Simulation summary

[HSE06 hybrid DFT] GaSiO3 (I41/a): calculated VBM–CBM gap = 4.39 eV
[r2SCAN meta-GGA] ferroelectric LiTaO3 (R3c) (remark: without LO-TO splitting): top zone-centre optical mode = 917 cm^-1
[r2SCAN meta-GGA] Ba2NiReO6 (Fm-3m) (remark: the magnetic order is undecided): maximum on-site magnetic moment = 1.69 μB, abs(P(E_F)) = 0.00 % [measured: Ba2NiReO6 (six-layer hexagonal, P3m1): ordered moment = 1.6 μB (for Ni, along c, neutron powder diffraction)]
[r2SCAN meta-GGA] BaPd3Sb (Imma): shear modulus μ = 28 GPa, Young's modulus of elasticity = 74 GPa
[Boltzmann equation in PBEsol] monoclinic Ga2O3, temperature: 300: directionally averaged lattice thermal conductivity κ_l at 300 K from the phonon BTE with PBEsol force constants = 16.20 W/mK, smallest principal value of the PBEsol BTE lattice thermal conductivity tensor at 300 K = 12.29 W/mK, ratio of κ_ph in the most conductive direction to that in the least conductive (300 K, Boltzmann equation, PBEsol) = 1.70, phonon ⟨Γ/ω⟩ at 300 K (PBEsol, BTE) = 1.38 %, κ_C/(κ_P + κ_C) at T = 300 K (PBEsol phonon BTE) = 1.90 % [measured: thermal conductivity = 21 W/(m K) (β)]
[r2SCAN meta-GGA] YNiIn (P-62m): V/N = 20.0 Å³/atom
[r2SCAN meta-GGA] β-MnB: RMS Fermi velocity v_F,rms = 3.58 10⁵ m/s, ω_p,a = 2.77 eV, plasma frequency ω_p along b = 2.76 eV, c-axis plasma frequency = 2.77 eV
[r2SCAN meta-GGA] Cu2ZnIn2S5 (Cm): max. k_t² = 0.6 %, maximum longitudinal piezoelectric strain coefficient = 3.5 pC/N, maximum longitudinal piezoelectric constant e_33 = 0.27 C m⁻², maximum e31,f = 0.28 C m⁻², piezoelectric voltage coefficient g_33 along the direction of its maximum = 33.9 mV m/N, maximum piezoelectric energy-harvesting FOM (e31,f)²/(ε_0ε_r) = 0.8 GPa
[DFT-LDA] Heusler Ni2HfAl (Fm-3m): shear modulus μ = 48 GPa, Young's modulus of elasticity = 132 GPa
[r2SCAN meta-GGA] Sr2F5 (R3m), (11-20) face: E_surf = 0.56 J/m^2
[r2SCAN meta-GGA] Nb4CoSi (P4/mcc), (221) face, without spin polarization: work function φ = 4.09 eV
[r2SCAN meta-GGA] Li2Ga7 (R3m): net magnetization = 0.00 μB/atom
[Boltzmann equation in the hybrid HSE06] Sr2CuO3 (Immm) (remark: without scattering by spins): HSE06 Boltzmann-transport lattice thermal conductivity anisotropy (highest/lowest direction) at 300 K = 1.38, HSE06-BTE phonon thermal conductivity at 300 K, minimised over all directions = 6.93 W/mK, directionally averaged HSE06 κ_L at 300 K = 8.24 W/mK
[r2SCAN meta-GGA] BeTe (F-43m): mean sound velocity (Debye average) = 3.21 km s⁻¹, maximum speed of sound in any direction = 5.07 km s⁻¹, slowest speed of sound in any crystal direction = 2.51 km s⁻¹, longitudinal acoustic impedance of the polycrystalline aggregate = 24.1 MRayl, Cahill's glass limit of the phonon thermal conductivity at 300 K = 0.69 W/mK
[Boltzmann equation in r2SCAN+rVV10, with Cs's mass set to 39.1] CsK2SnTe3 (P21/c), temperature: 300, mass of: Cs, mass: 39.1: average lattice thermal conductivity at 300 K (BTE, r2SCAN) with the atomic mass of one element changed = 0.24 W/mK, lattice thermal conductivity along the most conductive direction at 300 K (BTE, r2SCAN, atomic mass of one element changed) = 0.28 W/mK, minimum over directions of the lattice thermal conductivity κ_l at 300 K from r2SCAN Boltzmann transport with mass substitution on one element = 0.22 W/mK, ratio of κ_ph along the most conductive direction to that along the least conductive at 300 K with one element assigned a different mass (Boltzmann transport, r²SCAN meta-GGA) = 1.27, r2SCAN BTE isotope-pure κ_ph at T = 300 K, averaged over directions, with one element assigned a different mass = 0.25 W/mK, mean relative phonon linewidth at 300 K (BTE, r2SCAN, one element's mass changed) = 7.50 %
[r2SCAN, harmonic] HfIr2Zn (Fm-3m): r2SCAN frequency of the lowest optical mode at Γ (negative values denote imaginary frequencies) = 158 cm^-1, max. phonon frequency at q = 0 (r2SCAN, without NAC) = 177 cm^-1, lowest cell-doubling phonon frequency (r2SCAN, negative if imaginary) = 78 cm^-1, r2SCAN most negative phonon frequency (0 if no imaginary modes) = 0 cm^-1, highest lattice vibrational frequency from the r2SCAN meta-GGA = 219 cm^-1, ⟨ω_ph⟩ (r2SCAN) = 144 cm^-1
[r2SCAN meta-GGA] LiYMgWO6 (P21): V/N = 11.2 Å³/atom
[r2SCAN+rVV10] Sc4SbS2 (Cmcm): density = 4.29 g cm⁻³, formation energy with respect to competing phases = 17 meV per atom, crystal binding energy relative to isolated atoms = 5.30 eV per atom, density of states at the Fermi energy = 0.37 per eV per atom
[r2SCAN+rVV10] Sc5Bi4Se (I4/mmm): bulk modulus = 69 GPa
[r2SCAN meta-GGA] Ce2Ni3ZnSi4 (P-4m2), (112) face: E_surf = 1.50 J/m^2
[r2SCAN meta-GGA] wurtzite AlN (P63mc): ε_s = 8.2 [measured: static permittivity = 8.8 (at 10 GHz)]
[HSE06 hybrid DFT] La6MoO12 (R-3): calculated VBM–CBM gap = 3.72 eV
[r2SCAN+rVV10] Cu2ZnGeTe3Se (Cm): shear modulus μ = 27 GPa, Young's modulus of elasticity = 71 GPa
[r2SCAN+rVV10] PbSnSe2 (R-3m): density = 7.20 g cm⁻³, formation energy with respect to competing phases = 26 meV per atom, crystal binding energy relative to isolated atoms = 3.54 eV per atom, density of states at the Fermi energy = 0.00 per eV per atom
[B3LYP] CuAu-I ordered InGaAs2 (P-4m2): calculated VBM–CBM gap = 0.36 eV [measured: Ga0.5In0.5As (alloy, F-43m): band gap = 0.81 eV]
[HSE06 hybrid DFT] half-Heusler ZrCoSb (F-43m): calculated VBM–CBM gap = 1.57 eV
[r2SCAN meta-GGA] Th2S3-type Ti2O3 (Pnma): V/N = 9.0 Å³/atom [measured: Ti2O3 (R-3c): volume = 10.53 Å³/atom (diffraction)]
[r2SCAN meta-GGA] Ba2Mn2Bi2O (P63/mmc): bulk modulus = 42 GPa
[r2SCAN+D4] GeSeS (P21/c): ΔH_f = -0.35 eV per atom
[r2SCAN meta-GGA] Ta3W5 (Im-3m): intermediate principal plasma energy normalized to the largest = 1, total solar absorptance of a smooth, flat surface = 36 %, T_vis (daylight, 10 nm thick film) = 24 %, plasmonic figure of merit −ε′/ε″ at 633 nm = 0.21, R(633 nm) = 57 %, polarization contrast in reflectance at 633 nm = 0 points
[HSE06 hybrid DFT] AgMg2AlTe4 (I-4): calculated VBM–CBM gap = 2.51 eV
[r2SCAN+U] MgCrTi(PO4)3 (R3c) (remark: the magnetic order is undecided): maximum on-site magnetic moment = 2.38 μB, magnetisation μ_0M = 0.16 T, E(lowest non-FM order) − E(FM) = 0.0 meV per magnetic atom